First-principles data

| compound | space group | case | method | remark | calculated electronic band gap [eV] | experiment |
|---|---|---|---|---|---|---|
| TaNbN<sub>2</sub> | Imm2 | (001) plane strained biaxially by +3% | DFT-LDA | - | 0.34 | - |
| PbHg<sub>6</sub>Te<sub>7</sub> | R3m | - | GGA-PBE | - | 0.00 | - |
| CsAgO | I4/mmm | at 6 GPa | HSE06@PBE | - | 2.60 | - |
| cubic CsPbI<sub>3</sub> | - | at 3 GPa | GW (G0W0@PBE) | - | 1.70 | - |
| InGaP<sub>2</sub> | P3m1 | uniaxially strained by +3% along [11-20] | GGA-PBE | - | 0.51 | unstrained Ga0.5In0.5P (alloy, F-43m): band gap 1.98 eV |
| HfSi<sub>3</sub>C<sub>4</sub> | P3m1 | - | RPBE | - | 0.97 | - |
| In<sub>4</sub>Ga<sub>2</sub>P<sub>3</sub>As<sub>3</sub> | Cm | (001) plane strained biaxially by -1.5% | HSE06@PBE | - | 1.02 | - |
| NaCl-type CuO | - | - | WC | - | 0.00 | - |
| SnS<sub>2</sub> | I-42d | sheared by +3.6% between the [001] and [110] axes | PBE0@PBE | - | 3.19 | unstrained SnS2 (P-3m1): band gap 2.34 eV (indirect absorption edge at 5-300 K) |
| WMoS<sub>2</sub>Se<sub>2</sub> | P-6m2 | uniaxially strained by +1% along [1-100] | r2SCAN+rVV10 | - | 0.57 | WMoS2Se2 (alloy, P63/mmc): optical gap 1.74 eV (nanostructure, UV-Vis absorbance) |
| Pb<sub>8</sub>SSe<sub>5</sub>Te<sub>2</sub> | Pm | - | rev-vdW-DF2 | - | 0.28 | - |
| orthorhombic ZnGeN<sub>2</sub> | Pna2<sub>1</sub> | - | HSE06@PBE | - | 3.27 | band gap 3.4 eV (vapor-liquid-solid grown, photoluminescence) |
| CuInF<sub>4</sub> | Cmmm | sheared by +5.4% between the [010] and [100] axes | PBE+U | - | 0.00 | - |
| VS<sub>2</sub> | - | isolated sheet, constrained to the MoS<sub>2</sub> lattice | GGA-PBE | doubtful: the gap is so narrow that the bands may be crossed or inverted | 0.05 | - |
| Nb2AsP3 | Cm | -0.75% uniaxial strain along [001] | GGA-PBE | - | 0.00 | - |
| c-BN | - | under biaxial strain of +3% in the (111) plane, other dimensions fixed | GW (G0W0@PBE) | - | 5.89 | unstrained BN (zincblende, F-43m): band gap 6.4 eV (300 K, indirect) |